HfSi$_{2}$O$_{6}$ [C222, orthorhombic] / GGA-PBE / calculated band gap 5.58 eV
ordered Mg$_{0.25}$Zn$_{0.75}$O [P3m1, trigonal], under biaxial strain of -1.5% in the (0001) plane / HSE06@PBE / calculated band gap 2.82 eV [experimental value: Mg0.25Zn0.75O (alloy, P63mc): band gap = 3.83 eV (film, optical absorption)]
ordered W$_{0.25}$Mo$_{0.75}$Te$_{2}$ [Pmm2, orthorhombic], under uniaxial strain of +1% in the [001] direction / HSE06@PBE / calculated band gap 1.10 eV
tausonite (strontium titanium trioxide) / GW (G0W0@PBE) / calculated band gap 3.30 eV [experimental value: band gap = 3.2 eV (powder, photoelectrochemical photocurrent spectrum)]